Calculated properties

## trigonal TlMo2S4 (#164)
DFT (r2SCAN) results
density ρ: 6.15 g/cm^3
signed distance to the hull of all other phases (positive above): 42 meV per atom
E_coh: 4.39 eV/atom
DOS at EF: 0.50 per eV per atom

## rhombohedral As2Te2Se (#166)
r2SCAN, of the electrons alone results
double refraction: 2.163
refractive index: 5.740

## LaTiNbO6 (P21/c)
DFT (r2SCAN) results
density ρ: 5.49 g/cm^3
signed distance to the hull of all other phases (positive above): -3 meV per atom
E_coh: 6.96 eV/atom

## orthorhombic potassium uranate (K2UO4) (#55), temperature: 300
Boltzmann equation in PET-OMat, on a structure that the potential relaxed and DFT didn't results
off-diagonal share of the lattice thermal conductivity at 300 K in an MLIP-based BTE calculation: 6 %
relative weight of the four-phonon channel in the scattering of phonons that carry heat, from MLIP-based Boltzmann transport at 300 K: 9 %
thermal-conductivity-weighted median phonon mean free path at 300 K from the BTE with a machine-learning interatomic potential: 9.1 nm

## LiSr2Mg7P2 (P4/nmm)
DFT (r2SCAN) results
density ρ: 2.52 g/cm^3
signed distance to the hull of all other phases (positive above): 68 meV per atom
E_coh: 2.47 eV/atom
DOS at EF: 0.27 per eV per atom

## half-Heusler LiCdSb
hybrid DFT (HSE06) results
calculated Eg: 1.05 eV

## tetragonal Ac2Th2O6Te (#139)
DD-r2SCANH with spin-orbit coupling results
Eg^dir − Eg (DD-r2SCANH): 0.00 eV

## C11b molybdenum digermanide
DFT (r2SCAN) results
density ρ: 8.88 g/cm^3
signed distance to the hull of all other phases (positive above): 47 meV per atom
E_coh: 4.56 eV/atom
DOS at EF: 0.12 per eV per atom
expt.: density 8.91 g/cm³ (β, MoSi2 type, X-ray)

## trigonal ordered Hg1.5Cd1.5SbBr3 (#164), temperature: 300
Boltzmann equation in PET-MAD, on a structure that the potential relaxed and DFT didn't results
average κL at 300 K (MLIP, BTE): 0.67 W m-1 K-1
phonon thermal conductivity in the direction of highest conductivity at 300 K from Boltzmann transport calculations with an ML potential: 0.75 W m-1 K-1
lowest directional lattice thermal conductivity at 300 K from the Boltzmann transport equation with a machine-learning interatomic potential: 0.49 W m-1 K-1
anisotropy factor κ_lat(max)/κ_lat(min) at T = 300 K from the BTE with MLIP force constants: 1.52
average lattice thermal conductivity without isotope scattering at 300 K from the Boltzmann transport equation with a machine-learned interatomic potential: 0.67 W m-1 K-1
phonon ⟨Γ/ω⟩ at 300 K (MLIP, BTE): 4.9 %

## AgNO3 (R-3c)
r2SCAN+rVV10 results
mean atomic volume: 12.7 Å³ per atom
expt.: AgNO3 (Pbca): volume 12.97 Å³/atom (diffraction)

## rhombohedral NaPbF3 (#161)
DFT-PBEsol results
density ρ: 5.89 g/cm^3

## monoclinic NbO2(ClO2) (#9)
r2SCAN+rVV10 results
formation energy per atom: -1.51 eV/atom